| Compound | Symmetry | System | Method | Result | observed |
|---|---|---|---|---|---|
| NiAlF5 | C2/m | +0.8% biaxial strain in the (001) plane | PBEsol | lattice constant a 7.105 Å; lattice constant b 7.369 Å; lattice constant c 3.528 Å; density 3.742 g/cm³; mean distance to the nearest neighbour 1.815 Å; shortest distance from Al to its first shell of neighbours 1.764 Å | - |
| BaMg2Bi2 | P-3m1, trigonal | +3% biaxial strain in the (0001) plane | PBE | lattice constant a 5.067 Å; lattice constant c 8.167 Å; density 5.523 g/cm³; mean distance to the nearest neighbour 3.100 Å; shortest distance from Ba to its first shell of neighbours 3.629 Å; longest distance from Ba to its first shell of neighbours 3.629 Å | unstrained BaMg2Bi2 (Al2CaSi2 type, P-3m1): density 5.95 g/cm³ (X-ray density); unstrained BaMg2Bi2 (P-3m1): a = 4.86, c = 8.22 Å (diffraction) |
| Na3AgH4O4 | Cm | -1.5% uniaxial strain along [010] | PBEsol | lattice constant a 10.93 Å; lattice constant b 6.839 Å; lattice constant c 3.397 Å; density 3.300 g/cm³; mean distance to the nearest neighbour 1.427 Å; shortest distance from Ag to its first shell of neighbours 2.395 Å | - |
| AlGaN2 | R3m | - | PBE | lattice constant a 3.164 Å; lattice constant c 15.50 Å; density 4.622 g/cm³; mean distance to the nearest neighbour 1.918 Å | - |